CoGe2 (Fm-3m) by DFT (PBEsol) -> V/N 15 Å³ per atom
ZrNb3C3 (R3m) by DFT (PBEsol) -> V/N 13 Å³ per atom
Cd3S2Se (C2/c) by PET-OMat-S (machine-learned potential) -> lowest zone-centre optic mode frequency (negative when imaginary) 18.39 cm-1
Sr2LaTaO6 (C2/m) by DFT (PBEsol) -> electron band mass 0.76 m0
Ag2Ga2SeTe3 (C2) by mBEEF (remark: doubtful: it includes the strain energy of another functional's geometry) -> E_form -0.4 eV atom⁻¹
WV2Cr (P4mm) by r2SCAN meta-GGA -> V/N 13 Å³ per atom
Nb2Ru2CN2 (Imm2) by PET-MAD-S 1.6 (machine-learned potential) -> lowest zone-centre optic mode frequency (negative when imaginary) -137.8 cm-1
PbO2 (I4_1/amd), biaxial ε_∥ = -1.5%, (100) plane by PET-MAD-S 1.6 (machine-learned potential) (remark: without LO-TO splitting) -> maximum zone-center phonon frequency (no LO-TO splitting) 669 cm-1; vs experimental value: unstrained PbO2 (P42/mnm): highest zone-centre phonon 653 cm⁻¹ (Raman)